Task: estimate the PBE+D3(BJ) result for S5 Se3 W2 Zr2 (space group P3m1).
Answer: volume 20 Å³/atom

When unstrained HgSe (F-43m) is measured, the volume is 27.98 Å³/atom (diffraction).
Task: estimate the Stillinger-Weber (force field) result for zinc-blende HgSe (space group F-43m) (-2.4% biaxial strain in the (111) plane).
Answer: volume 27 Å³/atom

Task: estimate the DFT (PBE) result for AuCu2Sn (space group Amm2) (+1% biaxial strain in the (001) plane, other dimensions held).
Answer: density of states within about 0.2 eV of the Fermi level 0.296 states/eV per atom, energy relative to the unstrained cell 1.709 meV/atom and mean in-plane stress, positive in tension 1.987 GPa

Task: estimate the PET-MAD-S 1.6 (machine-learned potential) result for Ta8CN7 (space group Pm) (-1.5% uniaxial strain along [100]).
Answer: energy relative to the unstrained cell 2.313 meV/atom and uniaxial stress, positive in tension -3.591 GPa

Q: What does DFT (PBEsol) give for Cd1 S4 Zn3 (space group P3m1)?
A: The electron effective mass is 0.16 m_e.

Task: estimate the HSE06@PBE result for tantalum dioxybromide (space group P4/mmm).
Answer: computed smallest direct gap 3.517 eV

Experimentally, ZnP2O6 (Cc) has a = 7.635, b = 7.608, c = 16.335 Å (single crystal, 293 K, single-crystal X-ray diffraction, on the paper's own axes). Experimentally, unstrained ZnP2O6 (amorphous) has a density of 2.88 g/cm³ (melt-quenched glass).
Q: What does DFT (PBEsol) give for beta-zinc metaphosphate (ε_[100] = -1%, uniaxial)?
A: The lattice constant a is 7.603 Å, the lattice constant b is 7.681 Å, the lattice constant c is 16.48 Å, the density is 3.084 g/cm³, the mean distance to the nearest neighbour is 1.562 Å and the shortest distance from O to its first shell of neighbours is 1.487 Å.

Q: What does PBE+D3(BJ) give for Cl8 Sc1 Ta1 (space group P2) ((001)-plane biaxial strain: +1%)?
A: The lattice constant a is 6.192 Å, the density is 3.124 g/cm³, the mean distance to the nearest neighbour is 2.342 Å, the shortest distance from Cl to its first shell of neighbours is 2.261 Å, the longest distance from Cl to its first shell of neighbours is 2.552 Å and the strain normal to the (001) plane is -0.370 %.